Simulation summary

compound & symmetry & system & theory & remark & result & observed \\
\hline
Pd2Gd4Rb2O9 & No. 12 & - & DFT-r2SCAN & - & computed least direct gap 1.50 eV & - \\
K3HS & P21/m & - & r2SCAN+rVV10 & - & volume 29 Å³ per atom & - \\
Gd2Co17 & R-3m & - & DFT-r2SCAN & - & volume 13 Å³ per atom & volume 13.01 Å³/atom (diffraction) \\
ClF5 & No. 36 & - & DFT-r2SCAN & - & net magnetic moment 0.0 μB per atom & - \\
Ni3HgSbO8 & No. 166 & - & r2SCAN+U & the magnetic order is undecided & net magnetic moment 0.1 μB per atom & - \\
ScLaS4 & No. 4 & - & r2SCAN+rVV10 & - & density 4.18 g/cm³; energy above competing phases 101 meV/atom; cohesive energy 5.37 eV/atom & - \\
cubic perovskite FeSrO3 & No. 221 & - & DFT-r2SCAN & - & largest atomic moment 3.17 μB; magnetisation 0.81 T; size of the spin polarisation at Fermi level 10 % & ordered moment 2.7 μB (cubic perovskite, for Fe, spiral order, near-stoichiometric oxygen), saturation moment per atom 0.7 μB (in a saturating field, 4 K, pulsed-field magnetization along [111]) \\
Cu2BaO2 & No. 141 & - & DFT-r2SCAN & - & density 5.98 g/cm³; cohesive energy 4.60 eV/atom & - \\
AlLa3Cl3 & No. 221 & without spin polarization & DFT-r2SCAN & - & density 4.20 g/cm³; cohesive energy 4.52 eV/atom; states at Fermi level 0.227 per eV per atom & - \\
Mn2CrLi2As3 & No. 166 & - & DFT-r2SCAN & - & formation energy -0.5 eV per atom & - \\
Cr2O5 & No. 15 & - & DFT-r2SCAN & - & volume 12 Å³ per atom & - \\
grimaldiite (CrO2H) & No. 166 & - & r2SCAN+rVV10 & - & largest atomic moment 2.40 μB; magnetisation 0.00 T; lead of parallel spins over the best other order -22.7 meV per magnetic atom & - \\
Li5Nb3O6F3 & P-62m & - & DFT-r2SCAN & - & formation energy -2.8 eV per atom & - \\
Ti2ScNaO6 & No. 26 & - & DFT-r2SCAN & - & volume 10 Å³ per atom & - \\
Zr6MgI12 & No. 148 & - & r2SCAN+D3 & - & volume 33 Å³ per atom & - \\
SrBePH & P4/nmm & - & DFT-r2SCAN & - & density 3.34 g/cm³; energy above competing phases 65 meV/atom; cohesive energy 3.63 eV/atom & - \\
ZrTi2Ru & P4/nmm & - & DFT-r2SCAN & - & density 6.89 g/cm³; energy above competing phases 38 meV/atom; cohesive energy 5.72 eV/atom; states at Fermi level 0.85 per eV per atom & - \\
MnCuNaTe2 & No. 43 & - & DFT-r2SCAN & - & net magnetic moment 0.0 μB per atom & - \\
MoBa5Si2O12 & No. 5 & - & DFT-r2SCAN & - & density 4.72 g/cm³; energy above competing phases 74 meV/atom; cohesive energy 6.00 eV/atom & - \\
Bi2Mg2Ba & No. 164 & - & r2SCAN+rVV10 & - & density 5.93 g/cm³; energy above competing phases -98 meV/atom; cohesive energy 2.98 eV/atom & density 5.95 g/cm³ (Al2CaSi2 type, X-ray density) \\
AlFeMnO4 & No. 74 & - & DFT-r2SCAN & - & volume 10 Å³ per atom & - \\
Lu2I3Cl3 & No. 155 & - & r2SCAN+rVV10 & - & formation energy -2.0 eV per atom & - \\
MoGeSi & No. 62 & - & DFT-r2SCAN & - & shear modulus 140 GPa; Young's modulus 336 GPa & - \\
SrCrO2 & P4/mmm & gap: own, wavelength: 589, thickness: 500 & r2SCAN+U+rVV10 & - & computed height of the onset of absorption above the band gap 0.58 eV; computed Kane energy of the transition across the least direct gap 0.64 eV; refractive index at 589 nm 2.65; birefringence at 589 nm 0.970 & - \\